Simulation summary

Crystal  Space group  System  Method  Remark  Result  expt.
hexagonal B2Re  -  W_Re center, 1 out of 8  r²SCAN+SOC  -  density of states within about 0.4 eV of the Fermi energy 0.223 states/eV per atom  -
MgPb3I8  P2/m  neutral H interstitial, 24-atom cell  rSCAN  -  total spin magnetic moment of the cell 1 μ_B; maximum site-projected spin moment 0.282 μ_B  -
BLaNNi (001) surface  P4/nmm  d_slab = 14.7 Å  DFT-PBEsol  -  density of states within about 0.2 eV of the Fermi energy 0.520 states/eV per atom  -
ordered Si0.5Ge0.5  Pmm2  -  SevenNet-l3i5 (machine-learned potential)  -  atomic volume 21.9 Å^3/atom  -
ordered Cs2Sn0.5Ge0.5I3.5Cl2.5  P1  -  r²SCAN+D3(BJ)-ATM  doubtful  harmonic average of the effective mass of holes over crystal directions 0.853 m₀  -
ordered Sn0.75Si0.25  P-4m2  -  PET-OMat-S (machine-learned potential)  -  largest normal-mode wavenumber at the simulation cell's Brillouin-zone center 300.3 cm^-1; mixing energy relative to Si and Sn in the Fd-3m structure 115.6 meV atom⁻¹  -
pseudobrookite-type MgO5Ti2 (001) surface  -  d_slab = 5.0 Å  DFT-PBEsol  -  ionization energy 5.99 eV  -
CrN5Ti2Zr2 (010) surface  Immm  d_slab = 4.4 Å  DFT (r2SCAN)  -  WF 2.61 eV  -
δ-H2Ti  -  Mn_Ti center, 1 out of 8  WC  -  density of states within about 0.4 eV of the Fermi energy 0.419 states/eV per atom; spin polarization near E_F -17.54 %; total spin magnetic moment of the cell 2.706 μ_B; maximum site-projected spin moment 2.793 μ_B  -
Cd2S2SeZn (100) surface  I-4m2  d_slab = 6.1 Å  DFT-PBEsol  -  electron affinity 4.07 eV  -
B4Al4P6SbAs  Imm2  -  DFT (r2SCAN)  doubtful: the gap is so narrow that the bands may be inverted  harmonic average of the effective mass of holes over crystal directions 0.287 m₀  -
neighborite (F3MgNa)  -  -  HSE06@PBE  -  theoretical minimum direct energy gap 9.423 eV  -
B20 AuBe (001) surface  -  d_slab = 11.6 Å  PBE+SOC  doubtful: it includes the strain energy of another functional's geometry  surface formation energy 1.08 J m⁻²  -
ordered AlP0.4As0.6 (11-20) surface  R3m  d_slab = 5.9 Å  hybrid DFT (HSE06)  -  theoretical energy band gap 1.00 eV  -
baddeleyite (O2Zr)  -  -  DFT-PBEsol  -  atomic volume 11.6 Å^3/atom  volume = 11.74 Å³/atom (diffraction)
Heusler FeCo2In  Fm-3m  (110) surface, 8.3 Å film  DFT-PBEsol  -  net magnetization 1.29 Bohr magnetons per atom  -
CoGeNiSi  Pmn2_1  -  DFT (LDA)  -  density of states within about 0.2 eV of the Fermi energy 0.375 states/eV per atom  -
Al2InSb3  P3m1  neutral In_Sb center (next to 3 Al and 1 In), pure-element reservoirs, 24-atom supercell  PBEsol+D3  doubtful: it includes the strain energy of another functional's geometry  formation energy E_f 1.72 eV  -
Bi3SbTe6  Pm  -  PBEsol+D3  -  theoretical energy band gap 0.30 eV  -
Si2Sr (001) surface  P4_132  d_slab = 6.5 Å  DFT-PBEsol  -  theoretical energy band gap 0.00 eV  bulk Si2Sr (P4132): band gap = 0.04 eV (infrared optical conductivity)
rock-salt KCl  Fm-3m  (110) surface, 6.8 Å film  DFT (r2SCAN)  -  ionization energy 5.93 eV  KCl (Fm-3m): ionisation energy = 8.6 eV (slow-electron absorption)
ordered Sc0.8In0.2N  R-3m  neutral v_Sc center (site 2 of 2), pure-element reservoirs, 30-atom supercell  DFT (r2SCAN)  doubtful: it includes the strain energy of another functional's geometry  formation energy E_f 10.26 eV  -
rock salt ClCs (001) surface  Fm-3m  d_slab = 7.1 Å  DFT (r2SCAN)  -  surface formation energy 0.11 J m⁻²  -
Cl12Cs4Pb3Sn  Im-3m  -  PBE+D3(BJ)  -  harmonic average of the effective mass of holes over crystal directions 0.157 m₀  -